According to r2SCAN+SOC, AgY2ScC (space group P4/mmm) has a volume of 21.7 Å³ per atom.
At the PET-OMat-S (machine-learned potential) level, Cd2SnSeS3 (space group Cm) shows a volume of 28.6 Å³ per atom.
According to OFR2, Sc4As3Se (space group Cmmm) has a volume of 20.0 Å³ per atom.
According to vdW-DF-C09, MnSe (space group Cmc21) has a volume of 23.6 Å³ per atom. When MnSe (P63mc) is measured, the volume is 24.70 Å³/atom (diffraction).